Calculated properties

At the PBEsol level, O3-type sodium chromite (remark: not the ground state) shows a lattice constant a of 2.986 Å, a lattice constant c of 15.78 Å, a density of 4.375 g/cm³ and a mean distance to the nearest neighbour of 2.093 Å. Experimentally, it has a = 2.96, c = 15.9 Å (CsCl2I type).

According to LDA, SnSi3 [P3m1] (-1.6% uniaxial strain along [11-20]) has a lattice constant a of 3.993 Å, a lattice constant c of 6.642 Å, a density of 3.714 g/cm³, a mean distance to the nearest neighbour of 2.398 Å, a shortest distance from Si to its first shell of neighbours of 2.347 Å and a longest distance from Si to its first shell of neighbours of 2.577 Å.

According to r²SCAN, the titanium tungsten niobium silicide TiW2NbSi4 [Pmm2] (uniaxial [010] strain of -1%) has a lattice constant a of 3.133 Å, a lattice constant b of 7.866 Å, a lattice constant c of 4.840 Å, a density of 8.643 g/cm³, a mean distance to the nearest neighbour of 2.586 Å and a shortest distance from W to its first shell of neighbours of 2.562 Å.

At the PBEsol level, Ga2TeS [Fmmm] (at a pressure of 4 GPa) shows a lattice constant a of 6.334 Å, a lattice constant b of 10.25 Å, a lattice constant c of 10.45 Å, a density of 5.854 g/cm³ and a mean distance to the nearest neighbour of 2.588 Å.

At the PBE+U level, double perovskite Ba2MnMoO6 [Fm-3m] shows a lattice constant a of 8.271 Å. In experiments on it, a = 8.163 Å (1.5 K, high-resolution neutron powder diffraction).

According to PBEsol, the cadmium copper oxide CdCu3O4 [Pm] (at a pressure of 10 GPa) has a lattice constant a of 5.070 Å, a lattice constant b of 3.325 Å, a lattice constant c of 5.280 Å, a density of 6.942 g/cm³, a mean distance to the nearest neighbour of 1.903 Å and a shortest distance from O to its first shell of neighbours of 1.831 Å.

At the r²SCAN level, the hafnium zirconium oxide HfZr3O8 [Amm2] (biaxially strained by +1% in the (010) plane) shows a lattice constant a of 3.629 Å, a lattice constant b of 7.128 Å, a lattice constant c of 10.53 Å, a density of 7.073 g/cm³, a mean distance to the nearest neighbour of 2.064 Å and a shortest distance from O to its first shell of neighbours of 2.049 Å.

At the PBE+U level, KFeP3O9 [R3] shows a lattice constant a of 10.51 Å and a lattice constant c of 7.073 Å.

According to r²SCAN, GaAlP2 [P3m1] (at 6 GPa) has a lattice constant a of 3.775 Å, a lattice constant c of 12.45 Å, a density of 3.431 g/cm³, a mean distance to the nearest neighbour of 2.317 Å, a shortest distance from Al to its first shell of neighbours of 2.316 Å and a longest distance from Al to its first shell of neighbours of 2.329 Å.

At the PBE level, monoclinic Cr3Se4 [C2/m] (-2% uniaxial strain along [010]) shows a lattice constant a of 13.39 Å, a lattice constant b of 3.600 Å, a lattice constant c of 6.468 Å, a density of 5.647 g/cm³, a mean distance to the nearest neighbour of 2.539 Å and a shortest distance from Se to its first shell of neighbours of 2.494 Å. When Cr3Se4 (C2/m) is measured, b = 3.607 Å (diffraction, on the paper's own axes). When unstrained Cr3Se4 (monoclinic, NiAs-related, C2/m) is measured, the density is 5.818 g/cm³ (X-ray density, X-ray diffraction).

According to PBE, CsAu3O2 [P-3m1] (-2.25% biaxial strain in the (10-10) plane) has a lattice constant a of 6.250 Å, a lattice constant c of 5.136 Å, a density of 7.403 g/cm³, a mean distance to the nearest neighbour of 2.332 Å, a shortest distance from O to its first shell of neighbours of 2.037 Å and a longest distance from O to its first shell of neighbours of 2.044 Å.

At the PBEsol level, KLiO8Cl2 [R-3m] (at a pressure of 5 GPa) shows a lattice constant a of 5.112 Å, a lattice constant c of 17.98 Å, a density of 2.999 g/cm³, a mean distance to the nearest neighbour of 1.613 Å and a mean distance from the Cl site to its 4 nearest neighbours of 1.451 Å.

According to r²SCAN, HgMgSe2 [P63mc] has a lattice constant a of 4.297 Å, a lattice constant c of 13.96 Å, a density of 5.694 g/cm³ and a mean distance to the nearest neighbour of 2.606 Å.

According to PBEsol, the strontium lead zirconium oxide Sr2PbZrO6 [P4/mmm] (at a pressure of 4.5 GPa) has a lattice constant a of 4.145 Å, a lattice constant c of 8.242 Å, a density of 6.681 g/cm³, a mean distance to the nearest neighbour of 2.225 Å, a shortest distance from O to its first shell of neighbours of 2.023 Å and a longest distance from O to its first shell of neighbours of 2.098 Å.

According to PBE, the lead gallium vanadium oxide Pb2GaVO6 [P4/mmm] (at a pressure of 4 GPa) has a lattice constant a of 3.887 Å, a lattice constant c of 7.834 Å, a density of 8.855 g/cm³ and a mean distance to the nearest neighbour of 2.057 Å.

At the PBE level, Hf2ZrMoC4 [C2/m] shows a lattice constant a of 10.77 Å, a lattice constant b of 3.241 Å, a lattice constant c of 5.606 Å, a density of 10.21 g/cm³, a mean distance to the nearest neighbour of 2.264 Å and a β of the conventional cell of 100.0 °.

At the LDA level, HZO (HfZrO4) [Pmmn] (biaxially strained by -0.8% in the (001) plane) shows a lattice constant a of 3.516 Å, a lattice constant b of 3.516 Å, a lattice constant c of 10.23 Å, a density of 8.764 g/cm³, a mean distance to the nearest neighbour of 2.055 Å and a shortest distance from Hf to its first shell of neighbours of 2.049 Å.

According to PBEsol, SiGe2N4 [I-42d] (biaxially strained by -0.5% in the (001) plane) has a lattice constant a of 6.697 Å, a lattice constant c of 6.650 Å, a density of 5.108 g/cm³, a mean distance to the nearest neighbour of 1.772 Å, a shortest distance from N to its first shell of neighbours of 1.742 Å and a longest distance from N to its first shell of neighbours of 1.846 Å.

At the r²SCAN level, the aluminum zirconium carbide Al4Zr2C5 [R-3m] (biaxially strained by +0.75% in the (0001) plane) shows a lattice constant a of 3.366 Å, a lattice constant c of 40.88 Å, a density of 4.352 g/cm³, a mean distance to the nearest neighbour of 2.097 Å, a shortest distance from Al to its first shell of neighbours of 1.934 Å and a longest distance from Al to its first shell of neighbours of 2.150 Å.

According to PBE, Mn6Hg2CN [P4/mmm] has a lattice constant a of 4.028 Å, a lattice constant c of 8.093 Å, a density of 9.570 g/cm³ and a mean distance to the nearest neighbour of 2.180 Å.

According to PBEsol, A15 niobium-tin (at a pressure of 3 GPa) has a lattice constant a of 5.230 Å, a density of 9.227 g/cm³, a mean distance to the nearest neighbour of 2.692 Å, a shortest distance from Sn to its first shell of neighbours of 2.924 Å, a longest distance from Sn to its first shell of neighbours of 2.924 Å and a change in volume of -1.644 %. Measurements on Nb3Sn (A15, Pm-3n) at ambient pressure find a = 5.289 Å (stoichiometric composition). Measurements on Nb3Sn (Pm-3n) at ambient pressure find a density of 8.92 g/cm³.

According to PBE, Ga4Al2P3Sb3 [P-4m2] (uniaxial [110] strain of +1.2%) has a lattice constant a of 4.159 Å, a lattice constant c of 17.54 Å, a density of 4.330 g/cm³, a mean distance to the nearest neighbour of 2.498 Å, a shortest distance from Al to its first shell of neighbours of 2.444 Å and a longest distance from Al to its first shell of neighbours of 2.641 Å.

At the PBEsol level, PbSn2SSe2 [P-3m1] (biaxially strained by -2.4% in the (11-20) plane) shows a lattice constant a of 4.127 Å, a lattice constant c of 10.01 Å, a density of 6.991 g/cm³, a mean distance to the nearest neighbour of 2.862 Å, a shortest distance from Pb to its first shell of neighbours of 2.965 Å and a longest distance from Pb to its first shell of neighbours of 3.025 Å.

At the PBE+D3(BJ) level, antimony selenide (Sb2Se3) [C2/m] (at a pressure of 2 GPa) shows a lattice constant a of 14.18 Å, a lattice constant b of 3.929 Å, a lattice constant c of 8.851 Å, a density of 6.486 g/cm³, a mean distance to the nearest neighbour of 2.672 Å and a mean distance from the Se site to its first shell of neighbours of 2.837 Å. Experimentally, Sb2Se3 (Pnma) at ambient pressure has a density of 5.81 g/cm³ (300 K).

According to PBE, scandium niobate (ScNbO4) [P-4m2] (at a pressure of 20 GPa) has a lattice constant a of 3.434 Å, a lattice constant c of 5.010 Å, a density of 5.673 g/cm³, a mean distance to the nearest neighbour of 1.997 Å, a shortest distance from Sc to its first shell of neighbours of 2.027 Å and a longest distance from Sc to its first shell of neighbours of 2.027 Å.

According to PBEsol, Ta6AsP5 [P-62m] (+3% uniaxial strain along [0001]) has a lattice constant a of 5.609 Å, a lattice constant c of 6.948 Å, a density of 11.54 g/cm³, a mean distance to the nearest neighbour of 2.532 Å, a shortest distance from P to its first shell of neighbours of 2.518 Å and a longest distance from P to its first shell of neighbours of 2.557 Å.

According to PBEsol, GaAlNP [Pmm2] has a lattice constant a of 3.488 Å, a lattice constant b of 3.530 Å, a lattice constant c of 4.895 Å, a density of 3.903 g/cm³ and a mean distance to the nearest neighbour of 2.063 Å.

According to LDA, Cu [Fm-3m] (+2.4% uniaxial strain along [111]) has a lattice constant a of 3.538 Å, a density of 9.536 g/cm³, a mean distance to the nearest neighbour of 2.476 Å, a shortest distance from Cu to its first shell of neighbours of 2.476 Å, a longest distance from Cu to its first shell of neighbours of 2.527 Å and a mean transverse strain of -0.631 %. Experimentally, unstrained Cu (Fm-3m) has a density of 8900 kg/m³ (300 K). Experimentally, unstrained Cu (fcc, Fm-3m) has a = 3.615 Å.

According to LDA, the tin silicide SnSi5 [C2/m] (biaxially strained by +1.5% in the (100) plane) has a lattice constant a of 13.06 Å, a lattice constant b of 4.006 Å, a lattice constant c of 11.36 Å, a density of 3.216 g/cm³, a mean distance to the nearest neighbour of 2.382 Å and a shortest distance from Si to its first shell of neighbours of 2.301 Å.

According to PBE+D3(BJ), Zr2N2ClBr [Pmm2] (biaxially strained by +0.8% in the (001) plane) has a lattice constant a of 3.594 Å, a lattice constant b of 4.149 Å, a lattice constant c of 8.307 Å, a density of 4.368 g/cm³, a mean distance to the nearest neighbour of 2.330 Å and a shortest distance from N to its first shell of neighbours of 2.151 Å.

According to r²SCAN, HfZrNb2N4 [Pmm2] (-2% biaxial strain in the (001) plane) has a lattice constant a of 3.002 Å, a lattice constant b of 5.404 Å, a lattice constant c of 5.374 Å, a density of 9.745 g/cm³, a mean distance to the nearest neighbour of 2.206 Å and a shortest distance from Nb to its first shell of neighbours of 2.207 Å.

According to PBE, the strontium lead titanium oxide SrPbTi2O6 [P4mm] (at a pressure of 2.5 GPa) has a lattice constant a of 5.541 Å, a lattice constant c of 4.046 Å, a density of 6.504 g/cm³, a mean distance to the nearest neighbour of 2.041 Å, a shortest distance from Ti to its first shell of neighbours of 1.823 Å and a longest distance from Ti to its first shell of neighbours of 1.971 Å.